Calculated properties

According to HSE06, beta-CuCNS [R3m] (-1% biaxial strain in the (10-10) plane) has a lattice constant c of 16.26 Å, a calculated density of 2.825 g/cm³, a mean nearest-neighbor separation of 1.474 Å, a shortest C–neighbor distance in the first coordination shell of 1.160 Å and a largest C–ligand distance in the first coordination shell of 1.160 Å. In the lab, unstrained CuCNS (3-layer polytype, R3m) shows a = 3.857, c = 16.449 Å (powder X-ray diffraction). In the lab, unstrained CuCNS (orthorhombic, Pbca) shows a density of 2.98 g/cm³.